Comparing methods with experiment: thermal expansion at 300 K

α-Zn2SiO4
- calculated, fully quasi-harmonic phonons in HSE06 (with r²SCAN's k-mesh correction): 1.3 10⁻⁶/K
- calculated, DFT-r2SCAN: 0.6 10⁻⁶/K
- calculated, r²SCAN, quasi-harmonic to first order: 0.5 10⁻⁶/K
- calculated, first-order quasi-harmonic phonons in HSE06 (with r²SCAN's k-mesh correction): 1.3 10⁻⁶/K
- experiment: 3.2 10⁻⁶/K (willemite)
- experiment: 3 10⁻⁶/K (willemite)

Cu6Sn5 (C2/c)
- calculated, r²SCAN, quasi-harmonic to first order: 17.8 10⁻⁶/K
- calculated, DFT-r2SCAN: 18.1 10⁻⁶/K
- experiment: 16.3 10⁻⁶/K (polycrystal, 293 K, push-rod dilatometry from -50 to 200 C)

Sr (Fm-3m)
- calculated, DFT (LDA): 19.28 10⁻⁶/K
- calculated, DFT-r2SCAN: 21.01 10⁻⁶/K
- calculated, PET-OMAD-S (machine-learned potential): 23.61 10⁻⁶/K
- calculated, DFT-PBEsol: 21.87 10⁻⁶/K
- experiment: 22.5 10⁻⁶/K (fcc, 293 K)
- experiment: 23 10⁻⁶/K
- experiment: 22.45 10⁻⁶/K (fcc, 283 K)

IrO2 (P42/mnm)
- calculated, DFT-r2SCAN: 3.3 10⁻⁶/K
- calculated, DFT-PBEsol: 2.706 10⁻⁶/K
- calculated, PET-OMAD-S (machine-learned potential): 2.449 10⁻⁶/K
- experiment: 3.8 10⁻⁶/K (in the basal plane, 300 K)
- experiment: 1.7 10⁻⁶/K (along c, 300 K)

defect chalcopyrite CdGa2Se4
- calculated, DFT-PBEsol: 8.836 10⁻⁶/K
- calculated, PET-OMAD-S (machine-learned potential): 9.127 10⁻⁶/K
- experiment: 14 10⁻⁶/K (along a, 300 to 873 K)
- experiment: 4.9 10⁻⁶/K (along c, 300 to 873 K)

alpha-Sn (Fd-3m)
- calculated, PET-OMAD-S (machine-learned potential): 4.915 10⁻⁶/K
- calculated, DFT-r2SCAN: 6.3 10⁻⁶/K
- calculated, DFT-PBEsol: 5.508 10⁻⁶/K
- experiment: 4.7 10⁻⁶/K (295 K, X-ray powder diffraction)

face-centered cubic Al
- calculated, DFT-PBE: 20.79 10⁻⁶/K
- calculated, DFT-r2SCAN: 17 10⁻⁶/K
- calculated, DFT (LDA): 19.8 10⁻⁶/K
- calculated, DFT-PBEsol: 19.15 10⁻⁶/K
- calculated, fully quasi-harmonic phonons in HSE06 (with r²SCAN's k-mesh correction): 23.4 10⁻⁶/K
- experiment: 23.8 10⁻⁶/K (mean value)
- experiment: 23 10⁻⁶/K (sheet)

α-Bi2O3 (P21/c)
- calculated, r²SCAN+rVV10, quasi-harmonic to first order: 9.5 10⁻⁶/K
- calculated, r²SCAN, quasi-harmonic to first order: 9.3 10⁻⁶/K
- calculated, DFT-r2SCAN: 10.4 10⁻⁶/K
- calculated, r²SCAN+rVV10: 10.4 10⁻⁶/K
- experiment: 14 10⁻⁶/K (α, 298 to 1003 K, mean)
- experiment: 11 10⁻⁶/K (powder, 295 to 1003 K, high-temperature X-ray diffraction)

alpha-V2O5 (Pmmn)
- calculated, r²SCAN+rVV10: 12.6 10⁻⁶/K
- experiment: 17.2 10⁻⁶/K (303 to 902 K, X-ray powder diffraction)

Nb3B4 (Immm)
- calculated, DFT-r2SCAN: 5.3 10⁻⁶/K
- experiment: 9.9 10⁻⁶/K (300 to 1300 K)

magnesite (MgCO3) (R-3c)
- calculated, DFT-PBEsol: 10.88 10⁻⁶/K
- calculated, PET-OMAD-S (machine-learned potential): 9.59 10⁻⁶/K
- calculated, DFT-r2SCAN: 10.18 10⁻⁶/K
- experiment: 11 10⁻⁶/K (calcite type, mean, one-third of volume expansion)

zinc-blende ZnS (F-43m)
- calculated, DFT-r2SCAN: 7.1 10⁻⁶/K
- calculated, DFT (LDA): 5.695 10⁻⁶/K
- calculated, PBEsol, quasi-harmonic to first order: 6.9 10⁻⁶/K
- calculated, DFT-PBEsol: 6.495 10⁻⁶/K
- calculated, r²SCAN+rVV10: 6.7 10⁻⁶/K
- experiment: 6.7 10⁻⁶/K (sphalerite, 313 K)
- experiment: 6.6 10⁻⁶/K (zinc blende, 298 K)
- experiment: 6.71 10⁻⁶/K (300 K, handbook value)
- experiment: 7 10⁻⁶/K (m-ZnS grade)

Zr3Al (Pm-3m)
- calculated, DFT-PBEsol: 8.253 10⁻⁶/K
- experiment: 8.46 10⁻⁶/K

δ-TiN
- calculated, DFT-PBEsol: 6.527 10⁻⁶/K
- calculated, DFT (LDA): 6.065 10⁻⁶/K
- calculated, DFT-r2SCAN: 7 10⁻⁶/K
- calculated, PET-OMAD-S (machine-learned potential): 5.603 10⁻⁶/K
- calculated, r²SCAN, quasi-harmonic to first order: 7 10⁻⁶/K
- experiment: 9.4 10⁻⁶/K (mean)

AlB2-type HfB2
- calculated, DFT-r2SCAN: 5 10⁻⁶/K
- calculated, DFT-PBEsol: 4.687 10⁻⁶/K
- calculated, DFT (LDA): 4.531 10⁻⁶/K
- calculated, DFT-PBE: 5.01 10⁻⁶/K
- calculated, PBEsol, fully quasi-harmonic: 5 10⁻⁶/K
- experiment: 5.5 10⁻⁶/K (ceramic, mean up to the stated temperature)
- experiment: 6.3 10⁻⁶/K (hexagonal)

A15 Mo3Al
- calculated, DFT-r2SCAN: 5.822 10⁻⁶/K
- calculated, DFT-PBEsol: 5.847 10⁻⁶/K
- calculated, PET-OMAD-S (machine-learned potential): 6.075 10⁻⁶/K
- experiment: 7.7 10⁻⁶/K